crystal, space group, system, functional, remark, result, experiment
bridgmanite (magnesium metasilicate), Pnma, "point defect Fe_{Mg}, 1 out of 8", r2SCAN+rVV10, doubtful, computed largest spacing between adjacent energy levels near the Fermi level 1.812 eV, "undoped MgSiO3 (enstatite, Pbca): band gap 8.8 eV (300 K, normal-incidence specular reflectance)"
Pb3TiO5, P2_1, -, DSH, -, computed largest spacing between adjacent energy levels near the Fermi level 4.122 eV; computed E_gap (HOMO-LUMO) 4.122 eV, -
Cs2BaCd2Se4, C2/m, -, DSH, -, computed largest spacing between adjacent energy levels near the Fermi level 3.109 eV; computed E_gap (HOMO-LUMO) 3.109 eV, -
lithium niobite, R3m, "point defect Ti_{Nb}, 1 out of 13", AM05, -, computed largest spacing between adjacent energy levels near the Fermi level 1.583 eV; computed E_gap (HOMO-LUMO) 0.000 eV, -
MgCdSi2P4, I-4, "point defect Hg_{Cd}, 1 out of 4", WC, -, computed largest spacing between adjacent energy levels near the Fermi level 1.430 eV; computed E_gap (HOMO-LUMO) 1.430 eV, -
wolframite-type magnesium molybdate, -, "point defect Ir_{Mg}, 1 out of 4", DSH, doubtful, computed largest spacing between adjacent energy levels near the Fermi level 1.237 eV, "undoped MgMoO4 (C2/m): band gap 4.97 eV (single crystal, optical absorption edge)"
SrAsH, R3m, "point defect V_{H}⁰, 48-atom supercell", r2SCAN, -, computed largest spacing between adjacent energy levels near the Fermi level 0.988 eV; computed E_gap (HOMO-LUMO) 0.000 eV, -
Mg2ZrTiN4, P2/m, "neutral Zr vacancy, 48-atom cell", HSE06, "doubtful: the moment doesn't fit the electron count, so bands are partly filled on this k-mesh", computed largest spacing between adjacent energy levels near the Fermi level 0.698 eV; computed E_gap (HOMO-LUMO) 0.000 eV; cell spin magnetic moment 2.75 Bohr magnetons; max. atomic spin moment m_s 0.628 Bohr magnetons, -
barium hexafluorosilicate, Fm-3m, "point defect V_{Ba}⁰, 32-atom supercell", MS0, -, computed largest spacing between adjacent energy levels near the Fermi level 7.620 eV; computed E_gap (HOMO-LUMO) 0.000 eV, -
phosphorus, Amm2, "point defect V_{P}⁰ (site 4 of 4), 24-atom supercell", GW (G0W0@r2SCAN), -, computed largest spacing between adjacent energy levels near the Fermi level 0.752 eV; computed E_gap (HOMO-LUMO) 0.531 eV, undoped P (black phosphorus): band gap 0.3 eV (layered)
strontium dithionate, -, "point defect Cl_{S} in a sheet, 12.5% Cl substitution", r2SCAN, doubtful, computed largest spacing between adjacent energy levels near the Fermi level 2.455 eV, -
GaAlBAs3, Pm, "Se substituting for As (site 6 of 6), 1 in 24", HSE06, -, computed largest spacing between adjacent energy levels near the Fermi level 1.229 eV; computed E_gap (HOMO-LUMO) 0.000 eV, -
InGa3PSb3, Amm2, "point defect Se_{Sb} (next to 3 Ga and 1 In), 1 out of 12", HSE06, -, computed largest spacing between adjacent energy levels near the Fermi level 0.353 eV; computed E_gap (HOMO-LUMO) 0.000 eV, -
TlCuTiTe3, P-1, "point defect Tl_{Te}⁰ (next to 3 Ti), 36-atom supercell", HSE06, -, computed largest spacing between adjacent energy levels near the Fermi level 0.209 eV; computed E_gap (HOMO-LUMO) 0.000 eV, -
In2Ga2BAs5, I-4m2, "point defect Te_{B}, 1 out of 5", GAM, -, computed largest spacing between adjacent energy levels near the Fermi level 0.705 eV; computed E_gap (HOMO-LUMO) 0.000 eV, -
MgVO3, Cmcm, "point defect Zn_{V}, 25% Zn substitution", PBEsol, -, computed largest spacing between adjacent energy levels near the Fermi level 1.857 eV; computed E_gap (HOMO-LUMO) 0.000 eV, -
TiIrCoSi, F-43m, -, HISS, not the ground state, computed largest spacing between adjacent energy levels near the Fermi level 1.307 eV; computed E_gap (HOMO-LUMO) 1.307 eV; max. atomic spin moment m_s 1.808 Bohr magnetons, -
Hg3Zn5S3Se5, P3m1, "point defect V_{S}⁰ (site 3 of 3), 48-atom supercell", r2SCAN, -, computed largest spacing between adjacent energy levels near the Fermi level 0.456 eV; computed E_gap (HOMO-LUMO) 0.456 eV, -
CrPO4F, C2/c, -, CAM-B3LYP, doubtful, computed largest spacing between adjacent energy levels near the Fermi level 4.663 eV, -
FeGe11N12O6, P1, -, PBEsol, doubtful, computed largest spacing between adjacent energy levels near the Fermi level 0.564 eV, -
Tl2Pb2Se3, P-1, "point defect Hg_{Tl}, 1 out of 8", HSE06, -, computed largest spacing between adjacent energy levels near the Fermi level 0.339 eV; computed E_gap (HOMO-LUMO) 0.000 eV, -
ZrBr2I2, P-1, -, vdW-DF2, -, computed largest spacing between adjacent energy levels near the Fermi level 1.921 eV; computed E_gap (HOMO-LUMO) 1.921 eV, -
Ga7SeN8, Cm, middle pair, HSE06, -, computed largest spacing between adjacent energy levels near the Fermi level 2.058 eV; computed E_gap (HOMO-LUMO) 2.058 eV; pair interaction energy (negative = attractive) -1.481 eV, -
Al4N3P, Pm, "point defect O_{N} (site 2 of 3), 1 out of 12", r2SCAN, -, computed largest spacing between adjacent energy levels near the Fermi level 0.607 eV; computed E_gap (HOMO-LUMO) 0.000 eV, -